DFT results

LDA gives a neutral Mo antisite on the W site in WMoSSe₃ (No. 156) (pure-element reservoirs, 24-atom supercell) (remark: doubtful: it includes the strain energy of another functional's geometry) a formation enthalpy of -0.38 eV.
PBE gives the (001) surface of Mo2CoS4 (C2/m) (5.4 Å film) an electron work function of 5.08 eV.
optB88-vdW predicts that Ta (No. 229) has an electronic DOS in a window of about ±0.4 eV centered on the Fermi energy of 1.320 states/eV per atom, a polycrystalline shear modulus in the Voigt-Reuss-Hill approximation of 65.43 GPa, an E_VRH of 176.6 GPa, a c11 of 270.0 GPa, a c12 of 158.5 GPa and a c44 of 72.83 GPa. When it is measured, the shear modulus is 66.4 GPa, the Young's modulus is 186 GPa (bulk), the C11 is 260.9 GPa (single crystal, 298 K), the C12 is 157.4 GPa (single crystal, 300 K) and the C44 is 82.55 GPa (cubic, single crystal, 298 K).
r²SCAN gives Sb4Sn3Ge5 (P2) (remark: doubtful: it includes the strain energy of another functional's geometry) a mixing energy relative to SbSn₂ and SbGe₂ in the P2 structure of 7.420 meV atom⁻¹.
PBE predicts that the (112̄0) SnSi₂Ge₃ surface (No. 156) (H-passivated thin film, t = 4.1 Å) has a surface energy referenced to the bulk and molecular H₂ of 0.223 J m⁻².
r²SCAN gives the (100) WGeSi surface (No. 107) (8.1 Å thick film) a ⟨dNN⟩ of 2.579 Å, a z_max − z_min of the slab's atomic positions of 6.701 Å and a minimum nearest-neighbour distance of 2.504 Å.
PBEsol predicts that substitutional Co on the Cr site in Mo₃CrN₄ (No. 164) (substituted fraction x = 1/4) has an electronic DOS in a window of about ±0.4 eV centered on the Fermi energy of 0.478 states/eV per atom, a spin polarization P close to the Fermi level of 0.88 %, a total spin magnetic moment of the cell of 4.551 Bohr magnetons and a largest local magnetic moment (spin contribution) of 1.656 Bohr magnetons.
LDA (VWN) gives the (101̄1) Bi-I surface (7.6 Å thick film) (remark: doubtful) an electronic DOS in a window of about ±0.2 eV centered on the Fermi energy of 0.192 states/eV per atom.